Crystal & Space group & System & Theory & Remark & Result & measured \\
\hline
Sc3CrO6 & R-3 & - & PBE0 & - & calculated VBM–CBM gap 5.81 eV & - \\
1T-ZrSe2 & P-3m1 & - & hybrid DFT (HSE06) & - & E_f -1.56 eV/atom & - \\
β-MnS & F-43m & - & B3LYP & - & calculated VBM–CBM gap 3.71 eV & - \\
MoPt & Pmma & - & optB86b-vdW & - & volume 15.2 Å3/atom & - \\
α-ZrSi & Pnma & - & r2SCAN-L & - & volume 17.6 Å3/atom & volume 17.41 Å³/atom (diffraction) \\
cubic perovskite KTaO3 & - & - & r2SCAN+D3 & the highest of several & long-wavelength LO phonon frequency ω_LO 808 1/cm & - \\
YCu2 & Imma & - & DFT (r2SCAN) & - & B_0 87 GPa & - \\
TlAsS2 & P2_1/c & - & LAK & - & E_f -0.40 eV/atom & - \\
YAB (YAl3(BO3)4) & - & - & PBE+D3 & - & isotropic shear modulus 85.4 GPa; aggregate Young's modulus 223 GPa; Poisson coefficient ν in the isotropic approximation 0.308; elastic stiffness c11 395 GPa; elastic stiffness c12 200 GPa; elastic stiffness c13 94.0 GPa & C11 404.7 GPa (295 K, ultrasonic pulse-echo), C12 211.4 GPa (295 K, ultrasonic pulse-echo), C13 97.5 GPa (295 K, ultrasonic pulse-echo) \\
TbN & Fm-3m & - & r2SCAN+D3 & - & volume 14.8 Å3/atom & volume 15.01 Å³/atom (diffraction) \\
K3Cu3Th2S7 & Cmcm & - & HSEsol & - & calculated VBM–CBM gap 2.31 eV & optical gap 2.49 eV (at an unstated temperature, by optical spectroscopy) \\
BaSn2S5 & Pccn & - & vdW-DF2 & - & a-axis lattice constant 6.930 angstrom; cell length b 11.100 angstrom; lattice constant c 11.743 angstrom & a = 6.674, b = 10.607, c = 11.394 Å (293 K, diffraction, on the paper's own axes) \\
NaYbS2 & R-3m & - & vdW-DF-cx & - & a-axis lattice constant 3.909 angstrom; lattice constant c 19.755 angstrom & a = 3.895, c = 19.831 Å (rhombohedral alpha-NaFeO2 delafossite, hexagonal setting, X-ray diffraction) \\
orthorhombic LaFeO3 & Pnma & - & optB86b-vdW & - & a-axis lattice constant 5.424 angstrom; cell length b 7.680 angstrom; lattice constant c 5.483 angstrom & a = 5.566, b = 7.854, c = 5.555 Å (orthorhombic perovskite, 300 K, Pnma setting, powder XRD, on the paper's own axes) \\
Sr2Si5N8 & Pmn2_1 & - & vdW-DF-cx & - & E_f -1.33 eV/atom & - \\
KIn(TeO3)2 & Pnma & - & r2SCANh & - & a-axis lattice constant 13.368 angstrom; cell length b 5.836 angstrom; lattice constant c 8.298 angstrom & a = 13.304, b = 5.834, c = 8.251 Å (298 K, diffraction, on the paper's own axes) \\
PrH2 & Fm-3m & - & AM05 & - & a-axis lattice constant 5.505 angstrom & a = 5.518 Å \\
SrSeO4 & P21/c & - & HSEsol & - & calculated minimum vertical gap between the valence and conduction bands 6.14 eV & - \\
orthorhombic CaSiN2 & - & - & DFT (r2SCAN) & - & a-axis lattice constant 5.121 angstrom; cell length b 10.196 angstrom; lattice constant c 14.788 angstrom & a = 5.123, b = 10.207, c = 14.823 Å (150 K, X-ray diffraction, on the paper's own axes) \\
Sn2P2Se6 & P2_1/c & - & r2SCAN0 & - & a-axis lattice constant 6.855 angstrom; cell length b 7.947 angstrom; lattice constant c 12.037 angstrom; β 124.29 deg & a = 6.808, b = 7.682, c = 11.667 Å (single crystal, 293 K, single-crystal X-ray diffraction, on the paper's own axes) \\
AgBiP2Se6 & R-3 & - & B3LYP & it relaxed far from the starting structure & calculated VBM–CBM gap 2.61 eV & band gap 1.6 eV (an indirect gap, at 20 K, by optical transmission, on a thin flake) \\
dwornikite (NiSO4·H2O) & - & - & vdW-DF3-opt2 & - & volume 9.4 Å3/atom & volume 9.50 Å³/atom (diffraction) \\
alpha-CoI2 & - & - & PBE+U & - & a-axis lattice constant 4.087 angstrom; lattice constant c 7.622 angstrom & a = 3.96 Å \\
vacancy-ordered double perovskite Rb2TeBr6 & Fm-3m & geometry from r2SCAN plus rVV10 nonlocal correlation & HLE17 & - & calculated minimum vertical gap between the valence and conduction bands 2.44 eV & - \\